First-principles data

Compound & Space group & Case & Theory & Result & measured \\
\hline
La2Ni2SbP & Pmmn & - & PBE & formation energy -1.02 eV atom⁻¹ & - \\
CaThI4 & P3m1 & - & r2SCAN+rVV10 & volume 38.0 Å³ per atom & - \\
ScHfReIr7 & Amm2 & - & r2SCAN & total magnetic moment per atom 0.00 μ_B/atom & - \\
NiCuAl2 & Cmmm & - & r2SCAN & volume 12.3 Å³ per atom & - \\
CoHfO3 & R-3 & - & r2SCAN+U & ρ 8.20 g/cm3; ΔE vs. competing phases 82 meV per atom & - \\
Rh3Be5Si & Amm2 & - & r2SCAN & total magnetic moment per atom 0.00 μ_B/atom & - \\
CsZn4P3 & P4/mmm & - & DD-RSH-CAM with spin-orbit coupling & theoretical minimum direct energy gap less the fundamental gap with the dielectric-dependent range-separated hybrid DD-RSH-CAM 0.00 eV & - \\
CsSnF3 & Pnma & - & r2SCAN & volume 22.4 Å³ per atom & CsSnF3 (P21/c): volume 22.72 Å³/atom (296 K, diffraction) \\
beta-Mg3As2 & - & - & PBE & formation energy -0.61 eV atom⁻¹ & Mg3As2 (cubic, Ia-3): formation enthalpy -421 kJ/mol \\
CePO4 & Cmcm & - & r2SCAN+U & formation energy -3.35 eV atom⁻¹ & CePO4 (monoclinic, P21/c): formation enthalpy -1939 kJ/mol \\
Sr2Co2O5 & P4/nbm & double counting: following, kelvin: 600 & PBEsol+DMFT at 600 K, paramagnetic & energy gap from paramagnetic DMFT 1.8 eV; largest PM-state long-lived site magnetic moment along one axis calculated with DMFT 3.6 μB; maximum DMFT instantaneous local moment √⟨m_z²⟩ 3.65 μB & - \\
RbEuGdF6 & P-6 & - & PBE & formation energy -3.67 eV atom⁻¹ & - \\